Simulation summary

When hexagonal Sn₃Si₃P₈ (space group P-6, hexagonal) is calculated with PET-OMat-S (machine-learned potential), the formation energy is 0.17 eV atom⁻¹. When tetragonal Sn₂PbSrO₆ (space group P4/mmm, tetragonal) is calculated with DFT (LDA), the conduction-band effective mass is 0.21 m₀. When PbMg5S3Se3 (space group Cm) (at 8 GPa) is calculated with MS2, the conduction-band effective mass is 1.05 m₀. When orthorhombic zinc metasilicate (ZnSiO₃) (space group Ibam, orthorhombic) (initially orthorhombic Ibam) is calculated with DFT-PBE, the theoretical bandgap energy is 3.43 eV. We ran DFT-PBE on tetragonal GaInCu₂Se₄ (space group I-4, tetragonal) and found that its volume is 24.1 Å^3/atom. When cubic cobalt monoaluminide (CoAl) (space group Pm-3m, cubic) (same cell size and shape as RuAl) is calculated with SevenNet-0 (machine-learned potential), the aggregate compressional wave velocity V_P is 4.671 km s⁻¹, the shear sound speed (polycrystalline) is 2.580 km s⁻¹ and the θ_D from elastic constants is 358.6 K. When unstrained CoAl (Pm-3m) is measured, the Debye temperature is 630 K (calorimetric, adiabatic low-temperature calorimetry). When hexagonal In₂Ca (space group P6₃/mmc, hexagonal) ((10-10) biaxial strain, ε = +1%) is calculated with DFT-PBEsol, the density of states N(E) averaged over approximately E_F ± 0.2 eV is 0.170 states/eV per atom, the strain-induced change in total energy is 1.309 meV/atom and the avg. in-plane stress (+ = tension) is 0.817 GPa. We ran DFT (LDA) on cubic tin(IV) oxide (SnO₂) (space group Fd-3m, cubic) (remark: doubtful) and found that its m_h* (harmonic average over directions) is 3.004 m₀. We ran DFT (LDA) on ZrCoBi (space group F-43m) (+1.5% uniaxial strain along [110], other dimensions held) (remark: without LO-TO splitting) and found that its highest optical phonon frequency at Γ is 227 cm-1. We ran DFT-PBEsol on tetragonal FeMnGe₄ (space group I422, tetragonal) ((100) biaxial strain, ε_∥ = +2%, ε_⊥ = 0) and found that its mean nearest-neighbour distance is 2.530 Å, its shortest Ge–X distance (X in the first shell) is 2.545 Å and its distance from Ge to its farthest first-shell neighbor is 3.178 Å. We ran MACE-MPA-0 (machine-learned potential) on tetragonal Sn₅OS₄ (space group I4/mmm, tetragonal) (remark: without LO-TO splitting) and found that its highest optical phonon frequency at Γ is 242 cm-1. When PdNi3Ge2Si2 (space group Pm) (-2% uniaxial strain along [100]) is calculated with PET-OMat-S (machine-learned potential), the strain-induced change in total energy is 1.529 meV/atom and the uniaxial stress σ (positive in tension) is -1.770 GPa. When trigonal InB₂AlN₄ (space group P3m1, trigonal) is calculated with DFT-r2SCAN, the theoretical min. direct gap is 0.927 eV. When Li2TiWO6 (space group R3) (-1.5% uniaxial strain along [0001]) is calculated with DFT-PBE, the volume is 10.3 Å^3/atom. When monoclinic Zn₂Pb₃S₄Se (space group Cm, monoclinic) (same cell size and shape as Pb₃Sn₂S₄Se) is calculated with DFT-PBE, the mean nearest-neighbour distance is 2.564 Å and the average distance from the Zn site to its 6 nearest neighbors is 2.961 Å. We ran DFT (LDA) on monoclinic Al₆Cu₂NiMn₃ (space group P2/m, monoclinic) (6 GPa) and found that its magnetization M is 0.48 μB/atom. We ran GFN1-xTB (tight binding) on Sn3Ge3Si2 (space group Pmm2) and found that its volume is 26.8 Å^3/atom. When Li2TaSbO6 (space group R-3) is calculated with DFT-PBE, the lowest ω_opt(Γ) (< 0 if imaginary) is -89.83 cm-1. We ran MACE-MPA-0 (machine-learned potential) on tetragonal RuZrSr₂O₆ (space group I4/m, tetragonal) and found that its lowest ω_opt(Γ) (< 0 if imaginary) is -44.69 cm-1. We ran DFT (LDA) on rock-salt lead monoselenide and found that its volume is 27.5 Å^3/atom. When it is measured, the volume is 28.71 Å³/atom (diffraction). We ran DFT-r2SCAN on TaWSi2 (space group R-3m) and found that its volume is 16.2 Å^3/atom. When tetragonal NiCo₅Ti₄ (space group P4/mmm, tetragonal) (uniaxial [100] strain of +2.4%, laterally clamped) is calculated with EAM (force field), the strain-induced change in total energy is 3.585 meV/atom and the uniaxial stress σ (positive in tension) is 3.389 GPa. When Ti2CdPb (space group Pmmm) (+1.5% biaxial strain in the (001) plane) is calculated with DFT-PBE, the lowest ω_opt(Γ) (< 0 if imaginary) is 60.63 cm-1. We ran DFT (LDA) on orthorhombic SnSi₃C₂Ge₂ (space group Pmm2, orthorhombic) (remark: doubtful: it includes the strain energy of another functional's geometry) and found that its formation energy is 0.38 eV atom⁻¹. We ran rev-vdW-DF2 on WVS4 (space group P-6m2) and found that its lowest ω_opt(Γ) (< 0 if imaginary) is 31.82 cm-1. We ran PET-OMat-S (machine-learned potential) on LiAlSe2 (space group R-3m) (remark: without LO-TO splitting) and found that its highest optical phonon frequency at Γ is 395 cm-1. When monoclinic In₃B₅N₈ (space group C2, monoclinic) is calculated with revPBE, the theoretical bandgap energy is 2.20 eV. When monoclinic AlInNSb (space group Cm, monoclinic) (same cell size and shape as InGaNSb) is calculated with DFT-PBEsol, the density of states N(E) averaged over approximately E_F ± 0.2 eV is 0.392 states/eV per atom and the average v_F is 5.735 10⁵ m/s. When hexagonal Pt₅Pd (space group P-6m2, hexagonal) is calculated with EAM (force field), the elastic stiffness coefficient c44 is 42.35 GPa. We ran PET-OMat-S (machine-learned potential) on rhombohedral V₃Al₃As₈ (space group R3, rhombohedral) (remark: without LO-TO splitting) and found that its highest optical phonon frequency at Γ is 346 cm-1. When trigonal AlIn₃N₄ (space group P3m1, trigonal) is calculated with RPBE, the formation energy is -0.16 eV atom⁻¹. We ran GFN1-xTB (tight binding) on hexagonal Mo₃WS₈ (space group P-6m2, hexagonal) (uniaxial strain ε = -1.5% along [11-20]) (remark: doubtful: it relaxed to a cell whose proportions differ from the given one's by over 8%) and found that its m_h* (harmonic average over directions) is 0.881 m₀, its strain-induced change in total energy is 1.960 meV/atom and its uniaxial stress σ (positive in tension) is -2.420 GPa.